Within HSE06, Au6Ag2GeSb (space group #5) is found to have a N(E) within ~0.2 eV of E_F of 0.216 states/eV per atom. Within N12-SX, GeI4 (space group I-42m) is found to have a calculated min. direct gap of 2.791 eV. RuFe2AlC (space group P4/mmm) (spins up-up-down) was studied in LDA (remark: doubtful), where its energy difference E − E(ferromagnetic start) equals 3.678 meV per Fe atom. Within r2SCAN+D3(BJ), ZrSe3 (space group #63) (P = 1 GPa) is found to have a first-shell Zr bond distance (max.) of 2.858 Å and a relative volume change of -2.635 %. Pt2MoSe5Te (space group #8) (ε = +1.5% along [010], all other strain components zero) was studied in r2SCAN+rVV10, where its mean NN distance equals 2.485 Å, its distance from molybdenum to the closest atom in its first coordination shell equals 2.385 Å and its first-shell Mo bond distance (max.) equals 3.084 Å. Within HSE06+D3(BJ), coronene (C24H12) is found to have a calculated min. direct gap of 3.195 eV. Experimentally, C24H12 (P21/c) has an optical gap of 2.8 eV (film, 100 nm, electron energy-loss spectroscopy). Mn8Ge (space group #139) ((001) in-plane biaxial strain of +1.6%) was studied in HSE06, where its calculated bandgap equals 0.00 eV. BiCu2SrF8 (space group #2) was studied in r2SCAN, where its atomic volume equals 14.3 Å³ per atom. Within r2SCAN, VKO2 (space group #12) is found to have a N(E) within ~0.4 eV of E_F of 0.453 states/eV per atom and a max. atomic spin moment m_s of 1.755 Bohr magnetons. PtGe3SSe3 (space group #8) was studied in PBEsol, where its heat of formation equals -0.21 eV per atom. Co4V3TaGe4 (space group #6) was studied in HSE12, where its calculated bandgap equals 0.00 eV. Within r2SCAN, Al4Nb2Lu (space group #139) ((001) in-plane biaxial strain of +2%) is found to have a N(E) within ~0.2 eV of E_F of 0.479 states/eV per atom, an E_strain of 11.76 meV per atom and a mean in-plane stress σ_∥ (positive = tensile) of 4.826 GPa. Within MACE-MPA-0 (machine-learned potential), ZnIrCa2O6 (space group #146) is found to have a G_Hill of 32.74 GPa, an aggregate Young's modulus Y (VRH) of 88.84 GPa, a C11 of 199.0 GPa, a C12 of 119.3 GPa, a C13 of 74.04 GPa and a C33 of 97.51 GPa. Within BEEF-vdW, face-centered cubic Hf is found to have an atomic volume of 22.5 Å³ per atom. When Hf (P63/mmc) is measured, the volume is 22.35 Å³/atom (diffraction). Within DSH, VRb2FrTe4 (space group #121) is found to have a calculated bandgap of 2.55 eV. Within HISS, C18H10I2N2 (space group #14) is found to have a calculated bandgap of 3.12 eV. Within HSE12s, La3SnN2 (space group I4/mmm) (at 2 GPa) is found to have a calculated bandgap of 0.00 eV. Within SevenNet-l3i5 (machine-learned potential), Zr3VSi4C8 (space group P1) is found to have a lowest zone-center optical phonon frequency (negative if imaginary) of 124.1 cm^-1. ZrAl2BaO6 (space group #155) was studied in HSE06, where its calculated min. direct gap equals 4.657 eV and its m_h* (harmonic average over directions) equals 0.990 m₀. Within PET-OMat-S (machine-learned potential), Co3GeTe4 (space group I-42m) is found to have a heat of formation of 0.11 eV per atom. Al7InAs7P (space group #8) ((100) in-plane biaxial strain of +1.5%) was studied in r2SCAN, where its atomic volume equals 23.7 Å³ per atom. RuCrNb2 (space group #225) was studied in SevenNet-l3i5 (machine-learned potential), where its atomic volume equals 15.6 Å³ per atom. Within BEEF-vdW, NbC (space group #187) (uniaxially strained by +0.8% along [0001]) is found to have an atomic volume of 11.7 Å³ per atom. Experiment gives unstrained NbC (Fm-3m) a volume of 11.16 Å³/atom (diffraction). Ni2PtFeSi5 (space group #44) was studied in LDA, where its N(E) within ~0.2 eV of E_F equals 0.514 states/eV per atom.